First-principles data

Task: estimate the SevenNet-0 (machine-learned potential) result for monoclinic AuAlSeS (No. 3).
Answer: cell volume per atom 21.0 Å³ per atom

Task: estimate the PET-OMat-S (machine-learned potential) result for LaYSbSe (P2/m).
Answer: cell volume per atom 29.5 Å³ per atom

Q: What does r2SCAN give for triclinic CuV₂O₆ (No. 2) ([001] axis strained uniaxially by +0.5%)?
A: The cell volume per atom is 12.3 Å³ per atom.

Task: estimate the PET-OMat-S (machine-learned potential) result for tetragonal VNi (No. 123).
Answer: cell volume per atom 11.9 Å³ per atom

Q: What does r2SCAN give for tetragonal ordered Sc₂Hf₀.₅Ti₀.₅In₃ (No. 139) (+2.25% (001) biaxial strain)?
A: The cell volume per atom is 22.1 Å³ per atom.

Q: What does LDA give for ZrTiTe4 (P2/m)?
A: The cell volume per atom is 27.0 Å³ per atom.

Task: estimate the PBEsol result for hexagonal Ti₃N (No. 182).
Answer: cell volume per atom 13.5 Å³ per atom

Q: What does rVV10 give for trigonal TiPt₂Se₄Te₂ (No. 164) ([112̄0] axis strained uniaxially by +1%)?
A: The cell volume per atom is 24.0 Å³ per atom.

Q: What does HISS+SOC give for orthorhombic ordered Hg₀.₂₅Zn₀.₇₅S (No. 38)?
A: The cell volume per atom is 20.9 Å³ per atom.

Q: What does PBEsol give for cubic Fr₂LuInI₆ (No. 225)?
A: The cell volume per atom is 47.2 Å³ per atom.

Q: What does PET-MAD-S 1.6 (machine-learned potential) give for tetragonal InBN₂ (No. 115)?
A: The cell volume per atom is 9.9 Å³ per atom.

Q: What does r2SCAN give for tetragonal HfCuNi (No. 107)?
A: The cell volume per atom is 14.4 Å³ per atom.

Task: estimate the LDA result for CdTe ([110] axis strained uniaxially by +1.6%).
Answer: cell volume per atom 33.3 Å³ per atom
In experiments on unstrained CdTe (F-43m), the volume is 34.01 Å³/atom (diffraction).

Q: What does r2SCAN give for tetragonal RhIn₂ (No. 140) (remark: doubtful)?
A: The cell volume per atom is 21.1 Å³ per atom.

Task: estimate the HSE06 result for orthorhombic Mn₃B₄ (No. 71) (remark: doubtful).
Answer: cell volume per atom 8.6 Å³ per atom
When Mn3B4 (Immm) is measured, the volume is 8.24 Å³/atom (diffraction).

Task: estimate the r2SCAN result for CsWBr6 (R-3m).
Answer: cell volume per atom 34.9 Å³ per atom

Q: What does AM05 give for rhombohedral ordered In₀.₅Ga₁.₅O₃ (No. 148)?
A: The cell volume per atom is 11.3 Å³ per atom.

Task: estimate the PET-OMat-S (machine-learned potential) result for cubic Ta₂MoPd (No. 225).
Answer: cell volume per atom 16.8 Å³ per atom

Q: What does PBEsol give for tetragonal BeO (No. 87)?
A: The cell volume per atom is 8.0 Å³ per atom.
In experiments on BeO (P63mc), the volume is 6.90 Å³/atom (diffraction).

Q: What does PBEsol give for Sc3AuO6 (P-1)?
A: The cell volume per atom is 11.3 Å³ per atom.

Task: estimate the HSE06 result for hexagonal MgTi₅ (No. 187) (at a pressure of 10 GPa).
Answer: cell volume per atom 16.5 Å³ per atom

Q: What does PET-OMAD-S (machine-learned potential) give for orthorhombic ordered Ba₀.₅Ca₂.₅SiO (No. 44)?
A: The cell volume per atom is 22.0 Å³ per atom.

Q: What does TM give for rhombohedral Ca₃SeO₆ (No. 148)?
A: The cell volume per atom is 12.3 Å³ per atom.

Task: estimate the PBEsol result for tetragonal ordered Cd₀.₅Hg₀.₅S (No. 115) (at a pressure of 4 GPa).
Answer: cell volume per atom 23.6 Å³ per atom